crystal & space group & system & functional & remark & mean atomic volume [Å³ per atom] & lab value \\
\hline
CuInBr₄ & I4̄ & - & r²SCAN & doubtful: two programs disagree under PBEsol & 31.7 & - \\
rhombohedral ErOF & - & - & rVV10 & - & 13.3 & - \\
C₄H₅N₃O₅ & P1̄ & -1.5% biaxial strain parallel to (001) & HSE06+D3 & - & 9.6 & unstrained C4H5N3O5 (P-1): volume = 9.84 Å³/atom (170 K, diffraction) \\
CdGeI₄ & C2/m & 6 GPa & r2SCAN+rVV10 & - & 30.0 & - \\
Lu₂Nb₂O₇ & Fd3̄m & - & GGA-PBEsol & - & 11.8 & - \\
C₁₀H₁₀F₆BrN₂P & C2/m & - & HSE06+D3 & - & 11.8 & - \\
CsPbBr3 & Cmcm & +2% uniaxial strain along [100] & PET-OMat-S (machine-learned potential) & - & 41.1 & unstrained CsPbBr3 (Pnma): volume = 39.66 Å³/atom (293 K, diffraction) \\
Al₂SnO₅ & Pnnm & - & SevenNet-0+D3(BJ) (machine-learned potential) & - & 12.6 & - \\